DFT results

Within PBEsol, Cd2ZnSeTe2 (space group P3m1, no. 156) is found to have a mean electron mass of 0.05 electron masses.

Within r²SCAN+D3(BJ), CdSnO2 (space group P4mm) (at 0.5 GPa) is found to have a change in volume of -1.441 %.

Within PBE, BeCd3O4 (space group P3m1, no. 156) is found to have a computed smallest direct gap of 0.252 eV.

NiPtCuAl (space group F-43m, no. 216) was studied in PBEsol, where its density of states within about 0.2 eV of the Fermi level equals 0.485 states/eV per atom and its mean Fermi velocity equals 6.540 10⁵ m/s.

Ga2PSb (space group P-4m2, no. 115) (+3% biaxial strain in the (001) plane) was studied in PBE+D3(BJ), where its lowest optical phonon at the zone centre (negative if imaginary) equals 68.88 cm⁻¹.

Within PBE, La5Ge3 (space group P63/mcm) is found to have a density of 6.177 g/cm³, a mean distance to the nearest neighbour of 3.149 Å, a lattice constant a of 9.034 Å, a lattice constant c of 6.941 Å and a mean distance from the Ge site to its 11 nearest neighbours of 3.450 Å. Measurements on La5Ge3 (P63/mcm) find a = 8.946, c = 6.893 Å (polycrystal, powder X-ray diffraction).

Within PBE, BaHgF2Cl2 (space group R-3m, no. 166) is found to have a volume of 27 Å³ per atom.

SrCaSn2O6 (space group P4/mmm, no. 123) was studied in PBE, where its density equals 5.600 g/cm³, its mean distance to the nearest neighbour equals 2.212 Å, its lattice constant a equals 5.783 Å, its lattice constant c equals 4.088 Å and its mean distance from the Sn site to its 6 nearest neighbours equals 2.045 Å.

SnGe2SiO8 (space group C2/m) (+3% biaxial strain in the (001) plane, other dimensions held) was studied in PBE0@PBE, where its computed smallest direct gap equals 3.963 eV.

Within PBEsol, Cd3ZnSe4 (space group P21, no. 4) (+1% uniaxial strain along [001]) is found to have a volume of 27 Å³ per atom.

TiO2-II (space group Pbcn, no. 60) (+1% uniaxial strain along [001]) was studied in LDA, where its computed smallest direct gap equals 2.584 eV. Experimentally, unstrained TiO2 (anatase, I41/amd) has a smallest direct gap of 3.5 eV.

Within PBEsol, zinc-blende SiGe is found to have a density of 3.941 g/cm³, a mean distance to the nearest neighbour of 2.398 Å, a lattice constant a of 5.537 Å and a mean distance from the Si site to its 4 nearest neighbours of 2.398 Å.